Calculations on an isolated sheet of MoReSe4 (lattice parameters set to MoReS4 values) with DFT (PBEsol) yield a DOS near EF (about ±0.2 eV) of 0.387 states/eV per atom.
With AM05+U, we obtain for TiSi2O6 (C2) (-2.4% (001) biaxial strain) a mean atomic volume of 14.8 A^3/atom.
With DFT (PBEsol), we obtain for ordered Ta0.5Nb0.5C (Pmm2) a mean atomic volume of 11.3 A^3/atom.
Calculations on rocksalt gallium monoarsenide (Fm-3m) with PET-OMAD-S (machine-learned potential) (remark: without LO-TO splitting) yield a top zone-centre optical mode of 128 1/cm. Experiment gives GaAs (F-43m) a highest zone-centre phonon of 269.1 cm⁻¹ (polycrystal, 295 K, micro-Raman).
Calculations on ScBa2TaO6 (Pmm2) with SevenNet-l3i5 (machine-learned potential) (remark: without LO-TO splitting) yield a top zone-centre optical mode of 717 1/cm.
Calculations on an isolated sheet of NiO8Cl2 (-0.5% in-plane biaxial strain) with PBEsol+U yield an E_vac − E_CBM of 4.69 eV.
Calculations on beta-Ag2Te (P21/c) with DFT-LDA yield a computed energy band gap of 0.00 eV. When Ag2Te (P21/c) is measured, the band gap is 0.02 eV.
Calculations on Sr2CuWSe6 (Fm-3m) with PET-OMAD-S (machine-learned potential) yield a lowest Γ-point phonon frequency excluding acoustic modes (imaginary reported as negative) of -82.08 1/cm.
With rev-vdW-DF2, we obtain for Ta2O5 (Cmmm) (+1% biaxial strain in the (001) plane) a mean atomic volume of 14.0 A^3/atom. In experiments on unstrained Ta2O5 (Pmmm), the volume is 12.73 Å³/atom (diffraction).
With DFT (PBE), we obtain for Co2Pd (P-3m1) (under uniaxial strain of +0.75% in the [0001] direction) an average transverse strain of -0.174 %.
With LAK, we obtain for Pb2SnTiO6 (R3m) a mh* (harmonic average over directions) of 0.836 m_e and a total-energy difference E − E_P4/mmm of -18.86 meV/atom.
With DFT (PBEsol), we obtain for ordered InCl0.5Br0.5 (R-3m) a crystallographic density Dx of 4.416 g cm⁻³, an average nearest-neighbor distance ⟨dNN⟩ of 3.164 angstrom, an a of 4.529 angstrom, a lattice constant c of 21.91 angstrom and a mean In-site bond distance (CN = 6) of 3.190 angstrom.
With r2SCAN meta-GGA, we obtain for B2 ruthenium monoaluminide (Pm-3m) (-2.4% (001) biaxial strain) a mean atomic volume of 12.9 A^3/atom. Measurements on unstrained RuAl (Pm-3m) find a volume of 13.39 Å³/atom (diffraction).
With r2SCAN meta-GGA, we obtain for Na2PdC2 (P-3m1) (under 2.5 GPa) (remark: doubtful) a mh* (harmonic average over directions) of 1.699 m_e.
Calculations on ordered In0.2Ga0.4Al0.4P (Cm) with DFT (PBE) yield a mh* (harmonic average over directions) of 0.272 m_e.
With HSE06@PBE, we obtain for ordered Au3Ga0.5Al0.5F6 (R-3m) (under 5 GPa) a computed energy band gap of 1.21 eV.